First-principles data

[HSE] CsAgC₂ in P4/mmm (remark: doubtful; without LO-TO splitting): highest-frequency Γ mode without LO–TO splitting = 2044 1/cm; vs experimental value: CsAgC2 (P42/mmc): highest zone-centre phonon = 1965 cm⁻¹ (powder, Raman)
[r2SCAN+D3(BJ)] TiS₂Br₂ in C2/m: ΔHf = -1.3 eV per atom
[HSE] MgHg₄S₄Se in R3m: atomic volume = 26 A^3/atom
[r2SCAN+D4] HHgCl₃ in P1̄: reciprocal of the direction-averaged inverse hole effective mass = 1.781 m0
[GGA-PBEsol] RbSc₂Cl₇ in Cmmm (remark: without LO-TO splitting): highest-frequency Γ mode without LO–TO splitting = 298 1/cm
[rVV10] AgBrCl in P2₁/m, [010] axis strained uniaxially by -1%: DOS near EF (about ±0.2 eV) = 0.703 states/eV per atom, total energy per atom referenced to zero strain = 0.312 meV atom⁻¹, uniaxial normal stress (compression negative) = -0.390 GPa
[rVV10] HfTaSe₂Te₂ in P3̄m1: DOS near EF (about ±0.2 eV) = 0.487 states/eV per atom, G_VRH = 23.28 GPa, polycrystalline Young's modulus (Hill) = 57.36 GPa, second-order elastic constant C11 = 100.2 GPa, second-order elastic constant C12 = 22.04 GPa, second-order elastic constant C13 = 13.40 GPa
[MS2] RhCu in R3̄m: ΔHf = 0.1 eV per atom